{"compound": "Cd1 Mg3 Se4 (331) surface", "space_group": "#215", "method": "r2SCAN+rVV10", "surface energy [J/m2]": 0.74}
{"compound": "Nd2Mo3O12", "space_group": "Pbcn", "method": "DFT-r2SCAN", "bulk modulus [GPa]": 31}
{"compound": "TiAlSi", "space_group": "Cmcm", "system": "(151) surface", "method": "DFT-r2SCAN", "work function [eV]": 4.10}
{"compound": "Sb2 Sn1 Te4", "space_group": "#166", "method": "r2SCAN+rVV10", "volume [Å³/atom]": 32.5, "measured": "volume 31.94 Å³/atom (diffraction)"}